Calculated properties

Q: What does PET-OMat-S (machine-learned potential) give for Zr substituting for Ti in La2TiBiO6 (R3) (1 in 4)?
A: The energy of substitution is -0.95 eV.

Q: What does vdW-DF-cx give for the Mg2Be4P3N (010) surface (Cm) (t_film = 7.0 Å)?
A: The ionization energy is 4.79 eV.

Q: What does DFT (r2SCAN) give for NbPdSi (Pnma)?
A: The average DOS within approximately ±0.4 eV of the Fermi level is 0.526 states/eV per atom.

Q: What does WC give for Cd2ZnHgTe4 (Cm) (remark: doubtful: it includes the strain energy of another functional's geometry)?
A: The ΔE_f is -0.32 eV per atom.

Q: What does DFT (PBE) give for ordered Cd0.25Hg0.75S (P-43m) (remark: doubtful)?
A: The isotropic shear modulus μ (Hill approximation) is 15.52 GPa, the E_Hill is 43.11 GPa, the transverse wave speed c_T in a polycrystalline solid is 1.522 km/s and the elastic Debye temperature θ_D is 172.7 K.

Q: What does PBEsol0 give for a Cl dopant on a S site (site 6 of 6) in ordered W0.25Mo0.75S2 (Cm) (Cl doping level: 4.17%) (remark: doubtful)?
A: The total magnetization of the cell is 0.000 μB and the highest spin magnetic moment among all atomic sites is 0.003 μB.

Q: What does DFT (r2SCAN) give for a Lu dopant on a Sc site in ScSn3 (P6_3/mmc) (Lu doping level: 25%)?
A: The average DOS within approximately ±0.4 eV of the Fermi level is 0.520 states/eV per atom.

Task: estimate the DFT (r2SCAN) result for N substituting for O in WO3 (Pm-3m) (8.33% N).
Answer: cell parameter a 3.823 Å, average distance from the dopant site to its 2 nearest neighbors 1.941 Å and relative change in volume per atom 1.220 %

Task: estimate the DFT-LDA result for a sheet of ScBiSb2Te6 (Cm) (1 layer) (remark: doubtful).
Answer: ionization energy 5.71 eV

Q: What does DFT (PBE) give for L12 AuAg3 (Pm-3m)?
A: The average DOS within approximately ±0.2 eV of the Fermi level is 0.275 states/eV per atom.

Q: What does DFT (PBEsol) give for a neutral Te vacancy (next to 1 Pd and 2 Pt) in PtPdTe2Se2 (Pm) (24-atom cell)?
A: The average nearest-neighbor outward relaxation at the defect site is 0.003 Å and the greatest distance moved by any host atom is 0.152 Å.

Q: What does DFT (r2SCAN) give for ordered W0.5Mo0.5O3 (Pmc2_1)?
A: The directional harmonic mean hole mass ⟨1/m_h*⟩⁻¹ is 1.725 m_e.

Task: estimate the SevenNet-0 (machine-learned potential) result for the (11-20) surface of MnHgSSe (P3m1) (6.2 Å film).
Answer: surface energy per unit area 0.27 J/m²

Task: estimate the DFT (PBE) result for a neutral In-site vacancy in InGaO3 (R32) (supercell of 40 atoms).
Answer: total magnetization of the cell 3 μB and highest spin magnetic moment among all atomic sites 0.499 μB

When Pt (fcc, Fm-3m) is measured, the work function is 5.6 eV.
Q: What does DFT (PBE) give for the hexagonal close-packed platinum (10-10) surface (t_film = 9.6 Å)?
A: The vacuum work function is 5.52 eV.

Task: estimate the HSE06@PBE result for the orthorhombic perovskite sodium magnesium fluoride (001) surface (t_film = 10.7 Å).
Answer: theoretical direct band gap 8.161 eV

Q: What does DFT (PBE) give for the (11-20) surface of Ni2H (R-3m) (6.4 Å film)?
A: The vacuum work function is 4.45 eV.

Task: estimate the PBEsol+D3(BJ) result for a two-dimensional structure of indium monotelluride (R3m) (1-layer).
Answer: directional harmonic mean hole mass ⟨1/m_h*⟩⁻¹ 3.400 m_e

Task: estimate the DFT (r2SCAN) result for the AuCu4Al5 (010) surface (Cm) (t_film = 8.2 Å).
Answer: average nearest-neighbor distance ⟨d_NN⟩ 2.480 Å, film thickness (nucleus to nucleus) 6.403 Å and min. internuclear distance 2.410 Å

Q: What does PET-OMAD-S (machine-learned potential) give for sodium bismuth sulfide (Fdd2)?
A: The mean atomic volume is 23.2 Å³ per atom.

Q: What does DFT-LDA give for the niobium subcarbide (11-20) surface (P-3m1) (t_film = 6.3 Å)?
A: The vacuum work function is 3.21 eV.

As measured, AgCl (Fm-3m) has an electron affinity of 3 eV.
Task: estimate the DFT (PBE) result for the rock-salt silver(I) chloride (001) surface (t_film = 13.6 Å).
Answer: E_vac − E_CBM 4.45 eV

Task: estimate the MACE-MPA-0 (machine-learned potential) result for Se substituting for S in NbSnS2 (P63/mmc) (1 in 16).
Answer: energy of substitution 0.47 eV

Q: What does DFT (PBE) give for the PtNiGe2 (100) surface (Pmn2_1) (t_film = 5.4 Å)?
A: The theoretical energy band gap is 0.00 eV.

Task: estimate the DFT-LDA result for the neutral Cu interstitial in NbWSe4 (P-6m2) (-2.4% biaxial (0001) strain, 24-atom supercell, elemental reference states) (remark: doubtful: it includes the strain energy of another functional's geometry).
Answer: defect formation enthalpy ΔH_f 0.24 eV

In the lab, InSe (P-6m2) shows an optical gap of 1.9 eV (film, 2 layers, 300 K, photoluminescence).
Task: estimate the PBE+D3(BJ) result for a two-dimensional structure of ε-indium monoselenide (1-layer).
Answer: theoretical direct band gap 1.694 eV

Q: What does PBE+D3(BJ) give for W3MoSTe7 (Pm)?
A: The ΔE_f is -0.18 eV per atom.

Q: What does DFT (r2SCAN) give for a neutral Ga-site vacancy (site 3 of 3) in Ga5AlSb6 (P2) (supercell of 24 atoms)?
A: The average nearest-neighbor outward relaxation at the defect site is -0.208 Å and the greatest distance moved by any host atom is 0.226 Å.

Q: What does PBE+D3(BJ) give for HfSnSSe3 (P3m1)?
A: The theoretical largest eigenvalue gap in the neighborhood of the Fermi level is 0.478 eV and the theoretical E_gap (HOMO-LUMO) is 0.478 eV.

Q: What does DFT (PBE) give for the Ga2AlP2As (010) surface (Imm2) (t_film = 7.8 Å)?
A: The E_vac − E_CBM is 4.25 eV.

Q: What does DFT (PBE) give for TiIrO4 (Cmmm)?
A: The average DOS within approximately ±0.2 eV of the Fermi level is 0.349 states/eV per atom.

Q: What does mBJ give for a Cd dopant on a Zn site in BeZnO2 (P3m1) (1 out of 9)?
A: The theoretical largest eigenvalue gap in the neighborhood of the Fermi level is 3.448 eV and the theoretical E_gap (HOMO-LUMO) is 3.448 eV.